Simulation summary

Compound	Symmetry	System	Method	Remark	Result	experiment
rhombohedral Ga2CS	R3m, no. 160	neutral missing gallium atom (4-fold site), vs. pure elements, 28 atoms/cell	SCAN	doubtful: it includes the strain energy of another functional's geometry	formation energy E_f 2.8 eV	-
rhombohedral CdGa4As4S	R3m, no. 160	(11-20) facet, t_film = 4.0 Å	GGA-PBEsol	-	surface energy γ 0.5 J/m²	-
TaRuNiAl	P4mm	(110) surface, 8.6 Å film	GGA-PBEsol	doubtful: it includes the strain energy of another functional's geometry	surface energy γ 2.2 J/m²	-
Hf2IrAgSn2	R3m	neutral Hf interstitial, 24-atom cell, from the pure elements	DFT-LDA	-	formation energy E_f 1.9 eV	-
TaNbC	P3m1	-	GGA-PBEsol	-	E_form -0.6 eV/atom	-
ellisite (Tl3AsS3)	R3m	-	r²SCAN	-	static k value 22	-
IrNiGe2	Pmn21	(100) surface, 5.4 Å film	GGA-PBE	-	E_vac − EF 4.6 eV	-
beta-Sn3N4	P63/m, no. 176	(0001) facet, t_film = 3.5 Å	PBEsol+D3	-	VBM depth below vacuum 6.0 eV	Sn3N4 (Fd-3m): ionisation energy = 5.9 eV (film)
tetragonal ScTaMnCo	P4mm, no. 99	-	GGA-PBEsol	-	cell parameter a 3.050 angstrom; c lattice constant 6.131 angstrom; mass density 9.891 g/cm³; avg. NN distance rNN 2.605 angstrom; minimum atomic pair distance r_min 2.550 angstrom	-
vulcanite CuTe	-	two-dimensional crystal, N = 2 layers	r²SCAN	-	calculated electronic band gap 0.0 eV	-
TaNbN	P3m1	(11-20) surface, 6.2 Å film	r²SCAN+SOC	-	mean density of states in a window of roughly ±0.2 eV centred on EF 0.638 states/eV per atom	-
GaAlP2	Pmn21	-	GGA-PBEsol	-	one-third of the trace of the high-frequency dielectric tensor 9.415; static refractive index n(0) averaged over directions 3.068	-
tetragonal Ni3Fe	I4/mmm, no. 139	-	GGA-PBE	-	mean density of states in a window of roughly ±0.2 eV centred on EF 1.016 states/eV per atom; average electron speed at the Fermi level 2.352 10⁵ m/s; spin polarisation near the Fermi level -68.64 %; maximum local spin moment 2.828 μB	Ni3Fe (phase not stated): ordered moment = 2.91 μB (for Fe)
rhombohedral Sr2NF	R-3m, no. 166	(11-20) facet, t_film = 5.7 Å	GGA-PBE	-	surface energy γ 1.0 J/m²	-
cubic Cu2O	Pn-3m, no. 224	(111) facet, t_film = 4.9 Å	LDA+U	-	VBM depth below vacuum 5.8 eV	ionisation energy = 5.62 eV (cuprite, simple cubic, (111) face, 300 K, photoemission with 6 eV laser light)
Heusler Ru2TiSn	Fm-3m, no. 225	(110) facet, t_film = 4.4 Å	DFT-LDA	-	calculated electronic band gap 0.0 eV	-